Computed values

[r2SCAN] MgNiZn2 in I4/mmm: unscreened Drude plasma energy = 6.13 eV, minimum principal-axis bare plasma energy ħω_p,min = 4.54 eV, lowest volume plasmon energy E_p = 13.75 eV, solar energy absorption of an opaque layer = 37 %, daylight transmission at 10 nm thickness = 15 %, spectral width of the hyperbolic regime = 0.07 eV
[r2SCAN] Mg2HfTi in R3m: average QTAIM charge of Mg = 0.57 e, average QTAIM charge of Hf = -1.01 e, average QTAIM charge of Ti = -0.12 e
[HSE06] Ce4CI2Br3 in C2/m: highest Ce on-site moment magnitude within atom-centered spheres = 1.03 μB
[r2SCAN] TbAg2In in Fm-3m: number of electrons in occupied 5d states per Tb atom = 2.4, DOS-weighted average of E − E_F over occupied Tb 5d states = -2.33 eV, number of electrons in occupied 4d states per Ag atom = 9.7, DOS-weighted average of E − E_F over occupied Ag 4d states = -5.20 eV, number of electrons in occupied 5s states per In atom = 1.2, DOS-weighted average of E − E_F over occupied In 5s states = -5.96 eV
[r2SCAN+U+rVV10] Rb2PbNiBr6 in Fm-3m: ΔE_f = -1.3 eV atom⁻¹
[r2SCAN] CaLaPt2Ga2 intermetallic in P-3m1: K_0 = 74 GPa
[r2SCAN] CaMg3SiN4 in I41/a: average QTAIM atomic volume of Ca = 12.9 Å^3, average QTAIM atomic volume of Mg = 5.1 Å^3, average QTAIM atomic volume of Si = 3.4 Å^3, average QTAIM atomic volume of N = 19.2 Å^3
[r2SCAN] Sc4CoNi2Au intermetallic in R-3m: number of electrons in occupied 5d states per Au atom = 9.5, DOS-weighted average of E − E_F over occupied Au 5d states = -5.59 eV
[r2SCAN] magnesium platinum germanide (Mg2Pt2Ge) in C2/c: ΔE_f = -0.7 eV atom⁻¹
[r2SCAN+rVV10] La6Mg2ON in Fm-3m: shortest La–N bond length = 2.54 angstrom, shortest La–O bond length = 2.59 angstrom, shortest La–Mg bond length = 3.63 angstrom
[r2SCAN] HfZr2Rh intermetallic in P4/mmm: interband contribution to ε_2 at 3 eV = 12, interband contribution to ε_2 at 5 eV = 9.2
[r2SCAN+U+rVV10] NaIn2CrCl6 in P21/c: average QTAIM charge of Na = 0.88 e, average QTAIM charge of In = 0.83 e, average QTAIM charge of Cr = 1.68 e, average QTAIM charge of Cl = -0.70 e
[r2SCAN] Pt6Cu5Al intermetallic in Cmmm: R at λ = 450 nm = 54 %, R at λ = 550 nm = 56 %, R at λ = 633 nm = 59 %, R at λ = 650 nm = 60 %
[r2SCAN] barium lanthanum oxide (BaLa2O4) in Fd-3m: K_0 = 93 GPa
[HSE06] europium gold chloride (EuAu2Cl8) in I422: calculated min. direct gap = 0.34 eV
[r2SCAN+rVV10 shifted to the HSE06 gap] BiCO3 in R-3m: refractive index n (λ → ∞) = 2.34, ε_inf = 5.46, 589 nm refractive index = 2.52, double refraction at long wavelengths = 0.219, double refraction for 589 nm light = 0.440, lowest photon energy with direct absorption coefficient α_dir ≥ 1 μm⁻¹ = 2.65 eV
[r2SCAN+rVV10] (NH4)2S5 in P21/c: average volume per atom = 13 Å3/atom [experimental value: volume 13.35 Å³/atom (diffraction)]
[r2SCAN] NaAlOS in Pmc21: average QTAIM charge of Na = 0.87 e, average QTAIM charge of Al = 2.48 e, average QTAIM charge of O = -1.72 e, average QTAIM charge of S = -1.62 e
[r2SCAN] zirconium zinc carbide (Zr4ZnC3) in P63/mmc: interband contribution to ε_2 at 0.5 eV = 57, interband contribution to ε_2 at 0.75 eV = 37, interband contribution to ε_2 at 1 eV = 37, interband contribution to ε_2 at 1.25 eV = 29, interband contribution to ε_2 at 1.5 eV = 12, interband contribution to ε_2 at 2 eV = 9.6
[r2SCAN] HfAsSe in Immm: density of states at the Fermi level = 0.14 per eV per atom
[r2SCAN] calcium cobalt rhodium nitride (Ca2CoRhN2) in Pmmm: K_0 = 112 GPa
[r2SCAN] hafnium iridium silicide (Hf4Ir7Si6) in Im-3m: shortest Ir–Si bond length = 2.48 angstrom, shortest Hf–Ir bond length = 2.84 angstrom
[HSE06] Y2O(CN2)2 in C2/c: calculated E_g = 4.7 eV
[r2SCAN] layered perovskite BaLa4Ti4O15: number of electrons in occupied 5p states per Ba atom = 5.9, centroid of the occupied Ba 5p PDOS (E_VBM = 0) = -9.80 eV, number of electrons in occupied 5d states per La atom = 1.1, centroid of the occupied La 5d PDOS (E_VBM = 0) = -2.48 eV, number of electrons in occupied 4f states per La atom = 0.2, centroid of the occupied La 4f PDOS (E_VBM = 0) = -1.54 eV